Calculated properties

formula  symmetry  case  measured  functional  remark  theoretical band-gap energy [eV]
germanium monosulfide  No. 160  -  GeS (orthorhombic): band gap = 1.6 eV (indirect)  rev-vdW-DF2  -  0.45
MoSeTe  No. 160  2D sheet, 2 layers  -  HSE06@PBE  -  1.17
WGeSi  -  (010) film, about 8 Å thick ({001} on the underlying tetragonal axes), with Ta for the outermost Ge  -  PBEsol  -  0.00
ReO3  R-3m  -  ReO3 (Pm-3m): band gap = 0 eV (metallic, no gap)  PBEsol  -  0.00
Zn2SSe  R3m  (11-20) surface, 4.0 Å film  -  HSE06  -  3.67
aluminum nitride  -  (001) thin film, about 10 Å thick, with Sc for the outermost Al  -  LDA  -  0.30
IrCoSi<sub>2</sub>  No. 4  (100) slab, 9.1 Å film  -  HSE06  -  0.00
NiAgAl<sub>2</sub>  No. 160  (11-20) slab, 8.6 Å film  -  PBE  -  0.00
Sn<sub>3</sub>S<sub>2</sub>Se<sub>4</sub>  No. 146  -  -  PBE  -  0.60
lead bromide  No. 136  (100) slab, 14.1 Å film  bulk PbBr2 (Pnma): optical gap = 3.97 eV (8 K, polarized reflectance)  PBEsol  -  2.67
cubic cadmium telluride  -  (110) slab, 7.0 Å film  bulk CdTe (cubic, F-43m): band gap = 1.45 eV  LDA  -  1.48
LaY  No. 194  (10-10) slab, 6.4 Å film  bulk LaY (phase not stated): band gap = 0 eV (a metal, no gap)  PBEsol  -  0.00
Sb2S3  Pnma  -  band gap = 1.63 eV (300 K, direct)  r2SCAN+rVV10  -  1.31
BaSrInTaO<sub>6</sub>  No. 139  -  -  PBEsol  -  0.78
α-tin monoxide  No. 129  2D sheet, 2 layers  SnO (P4/nmm): optical gap = 4.2 eV (nanostructure, 1 layer, electron energy-loss onset)  revPBE+D3  -  1.00
boron antimonide  No. 42  2D sheet, 1 layer  -  rev-vdW-DF2  -  0.38
InScAl<sub>2</sub>O<sub>6</sub>  No. 14  (001) slab, 10.3 Å film  -  PBEsol  -  1.70
GaAlNAs  No. 160  (11-20) slab, 7.0 Å film  -  PBE  -  0.85
LaB5C  P4mm  (110) surface, 14.7 Å film  -  LDA  -  0.00
Ba2TiSnO6  P4/mmm  -  -  HSE06  -  3.17
Bi<sub>2</sub>Te<sub>2</sub>Se  No. 166  -  band gap = 0.29 eV (maximum of Bi2Te3-Bi2Se3 solid solutions, near this composition)  PBE+D4  doubtful: the gap is so narrow that the bands may be crossed or inverted  0.08
1T-HfS2  P-3m1  sheet, 1 layer  HfS2 (P-3m1): band gap = 1.96 eV (n-type)  HSE06  -  2.05
CsK<sub>3</sub>Ag<sub>2</sub>SbBi  No. 6  -  -  HSE06  -  1.37
portlandite CaH<sub>2</sub>O<sub>2</sub>  -  -  -  PBE+D3(BJ)  -  4.37